First-principles data

monoclinic Cr3Te4
functional: DFT (r2SCAN)
bulk elastic modulus: 53 GPa
measured: bulk modulus = 43 GPa (powder, synchrotron XRD in diamond anvil cell to 30 GPa)

Al2Au2Th (I4/mmm)
functional: DFT (r2SCAN)
bulk elastic modulus: 120 GPa

Bi6Cr2O15 (Ccc2)
functional: r2SCAN+rVV10
bulk elastic modulus: 44 GPa

HoLiSe2 (R-3m)
functional: r2SCAN+rVV10
bulk elastic modulus: 48 GPa

Be2S3Zn (Cmc2_1)
functional: r2SCAN+rVV10
bulk elastic modulus: 92 GPa

Zr2Rh5Ga (Pbam)
functional: DFT (r2SCAN)
bulk elastic modulus: 213 GPa

ILa4S3 (P6_3/mmc)
functional: DFT (r2SCAN)
bulk elastic modulus: 66 GPa

CCoHo (P4_2/mmc)
functional: DFT (r2SCAN)
bulk elastic modulus: 141 GPa